Simulation summary

WC gives vacancy-ordered double perovskite cesium tin(IV) iodide ((001)-plane biaxial strain: -3%) a cell volume per atom of 40 Å³ per atom. When unstrained Cs2SnI6 (Fm-3m) is measured, the volume is 43.67 Å³/atom (293 K, diffraction).
DFT (PBE) gives PbGe$_{3}$O$_{8}$ (space group Cmmm, No. 65) a cell volume per atom of 11 Å³ per atom.
HSE03 predicts that Nb3AsP2 (space group C2) has a computed VBM–CBM gap of 0.0 eV.
DFT (PBEsol) predicts that delafossite ScCuO$_{2}$ (space group R$\bar{3}$m, No. 166) (at 1.5 gigapascals) has a cell volume per atom of 12 Å³ per atom. Experiment gives ScCuO2 (R-3m) at ambient pressure a volume of 12.75 Å³/atom (diffraction).
DFT (r2SCAN) predicts that GaSc$_{3}$O$_{6}$ (space group R3, No. 146) ((0001)-plane biaxial strain: -2%) has a CBM effective mass of 1.75 m0.
DFT (PBEsol) gives β-SnS (space group Cmcm) a formation energy of -0.5 eV per atom. In the lab, SnS (Pnma) shows a formation enthalpy of -0.518 eV/atom (298 K).
DFT (r2SCAN) gives AlBAs2 (space group Cm) a cell volume per atom of 18 Å³ per atom.
DFT (PBEsol) gives SnGeSi14 (space group P-42m) a computed VBM–CBM gap of 0.2 eV.